Simulation summary

K2AuAs (Cmcm) | PBE | volume 30.8 Å3/atom
orthorhombic SrLu2O4 (Pnma, orthorhombic) | PBEsol | volume 13.7 Å3/atom
NaMgMn(PO4)2 (Cm) | r2SCAN+U | volume 11.1 Å3/atom
DyNiSb (F-43m) | PBE | volume 21.4 Å3/atom; vs experimental value: volume 20.92 Å³/atom (diffraction)
AgScP2S6 (P-31c) | PBE | volume 25.2 Å3/atom; vs experimental value: volume 21.28 Å³/atom (diffraction)
trigonal Al2ReO6 (P-31m, trigonal) | r²SCAN | volume 9.2 Å3/atom
Bi2MgS4 (R-3m) | HSE06+D3 | volume 22.6 Å3/atom
orthorhombic Hg3IBr5 (Cmc21, orthorhombic) | r2SCAN+rVV10 | volume 32.9 Å3/atom
hexagonal CsC2N3 (P-62m, hexagonal) | r²SCAN | volume 16.4 Å3/atom
orthorhombic FrAcSeBr2 (Pnma, orthorhombic) | r2SCAN+rVV10 | volume 37.6 Å3/atom
rhombohedral Rb4Sn3Br12 (R-3, rhombohedral) | r2SCAN+rVV10 | volume 35.9 Å3/atom
hexagonal Zr2MnAl3 (P63/mmc, hexagonal) | r²SCAN | volume 17.5 Å3/atom